Computed values

According to HSE06+D3(BJ), niobium disulphide (No. 166) (under uniaxial strain of +1.5% in the [1-100] direction) has a volume of 18.6 Å³ per atom.

According to PBEsol+U, BaLuMn₂O₆ (No. 123) has a volume of 11.1 Å³ per atom.

According to GGA-PBEsol, tetragonal WO3 (P4/ncc) (+0.75% uniaxial strain along [001]) has a volume of 13.7 Å³ per atom. As measured, unstrained WO3 (P4/ncc) has a volume of 13.74 Å³/atom (diffraction).

According to r²SCAN, HfCoGe (No. 62) (under uniaxial strain of +0.5% in the [010] direction) has a volume of 14.9 Å³ per atom.